DFT results

* cubic WPd3 in Pm-3m: PET-OMat-S (machine-learned potential) polycrystalline Poisson's ratio ν (Hill average) 0.342, polycrystalline P-wave velocity 5.111 km s⁻¹, isotropic aggregate VS 2.503 km s⁻¹, ΘD (elastic) 337.4 K
* orthorhombic PbZn2O3 in Immm, external pressure of 10 GPa: PBEsol+U mh* (harmonic average over directions) 0.576 m₀
* Cd7STe6 in R3m, +0.5% biaxial strain in the (0001) plane: HSE06 atomic volume 34.0 A^3/atom
* tetragonal LaRuCrSi2 in I-4m2: PET-OMat-S (machine-learned potential) atomic volume 17.9 A^3/atom
* trigonal Pt5S8Se2 in P-3m1, uniaxially strained by +3% along [1-100]: r²SCAN+D3(BJ) atomic volume 19.0 A^3/atom
* wurtzite-stannite MgCu2SiS4: r²SCAN atomic volume 18.6 A^3/atom [measured: volume = 18.83 Å³/atom (293 K, diffraction)]
* trigonal Nb10Sn7 in P-31m: HSE06 average DOS within approximately ±0.4 eV of the Fermi level 0.461 states/eV per atom, Voigt–Reuss–Hill shear modulus 58.21 GPa, aggregate Young's modulus Y (VRH) 151.7 GPa, C11 252.0 GPa, C12 124.7 GPa, C13 91.16 GPa
* orthorhombic In3GaTe4 in Pmmm, uniaxially strained by -1.6% along [010]: LDA average DOS within approximately ±0.2 eV of the Fermi level 0.443 states/eV per atom